Simulation summary

crystal, symmetry, system, experiment, functional, remark, result
ordered Zr0.5Hf0.5O2, "Pmmm, no. 47", -, -, r2SCAN meta-GGA, doubtful, electron effective mass m* 0.80 m0
CaNi2As2, P4/nmm, -, -, HSE06 hybrid DFT, doubtful, "near-Fermi-level density of states (DOS, window half-width ≈ 0.2 eV) 0.392 states/eV per atom"
MgTl2P2, "P63/mmc, no. 194", -, -, PET-OMAD-S (machine-learned potential), without LO-TO splitting, highest Γ-point phonon frequency 224 1/cm
IrCuC4, Cmmm, -, -, r²SCAN+rVV10, -, "near-Fermi-level density of states (DOS, window half-width ≈ 0.2 eV) 0.454 states/eV per atom"
Fe2Ni9Sn, P4/mmm, -, -, rVV10, -, mL (most magnetic element) 0.066 μ_B; Poisson's ratio νH in the Hill approximation 0.304; longitudinal sound velocity vl (polycrystalline) 5.673 km/s; transverse acoustic velocity vT in polycrystalline form 3.008 km/s; θD^el 437.7 K
anti-rutile dititanium nitride, -, -3% axial strain in the [001] direction, -, vdW-DF-cx, -, "near-Fermi-level density of states (DOS, window half-width ≈ 0.2 eV) 0.475 states/eV per atom"
TiW2Mn, "P4/nmm, no. 129", -, -, LAK, -, "near-Fermi-level density of states (DOS, window half-width ≈ 0.2 eV) 0.512 states/eV per atom"
CaNaAuGeS4, "C2, no. 5", "biaxially strained by -4.5% in the (010) plane, cell otherwise fixed", -, mBEEF, -, harmonic mean of the directional hole effective masses 0.882 m0
Co2FeSi, "Fm-3m, no. 225", -, "saturation moment per atom 1.477 μB (L2_1, 10.2 K)", r2SCAN meta-GGA, -, magnetic moment per atom 1.50 μB/atom
tin monocarbide, "R3m, no. 160", -, -, r²SCAN+SOC, -, V/N 16.1 Å³ per atom
TiPt2Al, "P4/mmm, no. 123", "biaxially strained by -3% in the (001) plane, cell otherwise fixed", -, WC, -, "near-Fermi-level density of states (DOS, window half-width ≈ 0.2 eV) 0.549 states/eV per atom; avg. Fermi velocity vF 4.187 10⁵ m/s"
SrZn3Ga, "I4mm, no. 107", -0.75% biaxial strain parallel to (110), -, r2SCAN meta-GGA, -, "near-Fermi-level density of states (DOS, window half-width ≈ 0.2 eV) 0.416 states/eV per atom; E(ε) − E(0) 0.880 meV per atom; half-trace of the in-plane stress tensor (compression negative) -0.748 GPa"
ZnIrH6, "R-3, no. 148", -, -, r2SCAN meta-GGA, -, ΔHf 0.27 eV per atom
TaWMo2Se8, "Imm2, no. 44", -, -, rev-vdW-DF2, -, V/N 20.9 Å³ per atom
antimony(V) chloride, "P21/c, no. 14", -, volume 27.27 Å³/atom (diffraction), HSE06+D3, -, V/N 30.0 Å³ per atom
PdAu2, "Cmmm, no. 65", -, -, r2SCAN meta-GGA, -, "near-Fermi-level density of states (DOS, window half-width ≈ 0.4 eV) 0.401 states/eV per atom; total energy with respect to the I4/mmm-ordered phase -12.90 meV per atom"